Computed values

compound; symmetry; case; theory; V/N [Å3/atom]; expt.
AgBiO3; C2/m; -; HISS; 15; AgBiO3 (R-3): volume = 14.81 Å³/atom (diffraction)
C3IN; P21/m; -; DFT (LDA); 19; -
Sr2IrRhIn4; Amm2; -; PET-OMat-S (machine-learned potential); 25; -
Sn2Ge4SiC; Fmm2; -; WC; 22; -
Pb5SnPt6; R32; -2.25% biaxial strain in the (0001) plane; r2SCAN+SOC; 21; -
CaV2O6; C2/m; -0.5% uniaxial strain along [001]; DFT (r2SCAN); 14; -
AgYPbS2Se; Cmcm; -; r2SCAN+rVV10+SOC; 24; -
CaRbH2F; P4/mmm; -; DFT (LDA); 16; -
PtAsS; Pmn21; -; DFT (LDA); 18; -
LiTaIrAl; F-43m; +3% biaxial strain in the (001) plane; DFT-PBEsol; 15; -
NiYB2; Amm2; +0.75% uniaxial strain along [100]; hybrid DFT (HSE06); 14; -
Ni2MoTi3; P4/mmm; -; hybrid DFT (HSE06); 14; -
Ga3Ag2; P-3m1; -; DFT (r2SCAN); 19; -
Al3ScInN5; R3m; -1.2% uniaxial strain along [0001]; HSE12; 12; -
WTi4; C2/m; -; PET-OMAD-S (machine-learned potential); 16; -
ScFrTe2; P63/mmc; -; SCAN; 37; -